According to CHGNet 0.3.0 (machine-learned potential), CoNi (R-3m, rhombohedral) has a volume of 11 Å³/atom. At the DFT (r2SCAN) level, PdTeSe (P3m1, trigonal) shows a volume of 23 Å³/atom. According to HISS, Sn5Pb4Si (R3m, rhombohedral) has a volume of 35 Å³/atom. At the hybrid DFT (HSE06) level, Sc2SbBi (P63/mmc) (+0.5% biaxial strain in the (0001) plane) shows a volume of 26 Å³/atom. At the AM05 level, InGa3P3As (Amm2, orthorhombic) shows a volume of 23 Å³/atom. At the r2SCAN+D3(BJ)-ATM level, Li2NbBiO6 (R-3, rhombohedral) shows a volume of 11 Å³/atom. At the hybrid DFT (HSE06) level, MgLaCuP2 (P3m1) (-2.4% biaxial strain in the (11-20) plane) shows a volume of 20 Å³/atom. According to DFT (PBEsol), Pt (I4/mmm, tetragonal) has a volume of 15 Å³/atom. Experiment gives Pt (Fm-3m) a volume of 15.09 Å³/atom (diffraction). According to DFT (r2SCAN), AuGaO2 (R-3m, rhombohedral) (at p = 15 GPa) has a volume of 11 Å³/atom. According to DFT (PBEsol), Fr2Na3I5 (C2/m, monoclinic) has a volume of 43 Å³/atom. At the DFT (r2SCAN) level, Sn3Se2Te (P21/m) shows a volume of 29 Å³/atom. At the PET-OMAD-S (machine-learned potential) level, PtAgCuAl3 (Pmm2, orthorhombic) shows a volume of 17 Å³/atom. At the DFT (PBEsol) level, Mg2Pb2SnS5 (R3m) (+2.4% uniaxial strain along [0001]) shows a volume of 22 Å³/atom. According to DFT (r2SCAN), Tl3In2I5 (C2/m) has a volume of 43 Å³/atom. At the vdW-DF3-opt1 level, Ge4AsP3 (I4mm) shows a volume of 18 Å³/atom. At the PET-OMAD-S (machine-learned potential) level, PbLaNaSeTe2 (Cmcm, orthorhombic) shows a volume of 30 Å³/atom. At the PET-OMat-S (machine-learned potential) level, MgSi (Pnma, orthorhombic) shows a volume of 19 Å³/atom. At the vdW-DF3-opt2 level, Sn2PtSSe5 (P3m1, trigonal) (at p = 4 GPa) shows a volume of 22 Å³/atom. At the BEEF-vdW level, WSSe (R3m) shows a volume of 21 Å³/atom. At the hybrid DFT (HSE06) level, Ca4Au (Pm-3m, cubic) shows a volume of 40 Å³/atom. At the SCAN+rVV10 level, ZrPdGe (P-6m2, hexagonal) shows a volume of 17 Å³/atom. At the GFN1-xTB (tight binding) level, Al4PAs2Sb (R3m, rhombohedral) shows a volume of 22 Å³/atom. At the vdW-DF2 level, FrKI2 (R-3m, rhombohedral) shows a volume of 55 Å³/atom. According to B3LYP, Li2SnSe3 (Imm2, orthorhombic) has a volume of 27 Å³/atom. Experiment gives Li2SnSe3 (Cc) a volume of 25.08 Å³/atom (173 K, diffraction). According to hybrid DFT (HSE06), Ca2HfSe4 (I4/mmm) has a volume of 28 Å³/atom. At the DFT (PBEsol) level, Cd2SnSiAs4 (I-42m, tetragonal) shows a volume of 26 Å³/atom. According to r2SCAN+D3(BJ), BeCu2SiS4 (I-42m, tetragonal) has a volume of 16 Å³/atom. According to r2SCAN+D3(BJ), ZrTiO4Br4 (C2) has a volume of 22 Å³/atom. At the r2SCAN+D3(BJ) level, Mg2GeO4 (P-3m1, trigonal) shows a volume of 11 Å³/atom. When Mg2GeO4 (Fd-3m) is measured, the volume is 10.01 Å³/atom (diffraction). According to DFT (LDA), chalcopyrite CdGeP2 (I-42d, tetragonal) has a volume of 22 Å³/atom. Experiment gives CdGeP2 (I-42d) a volume of 22.15 Å³/atom (diffraction). According to DFT (r2SCAN), Ta3Tl (P4/mmm, tetragonal) (at p = 4.5 GPa) has a volume of 18 Å³/atom. According to DFT (PBEsol), Ca3PbF8 (Pm-3m, cubic) has a volume of 14 Å³/atom.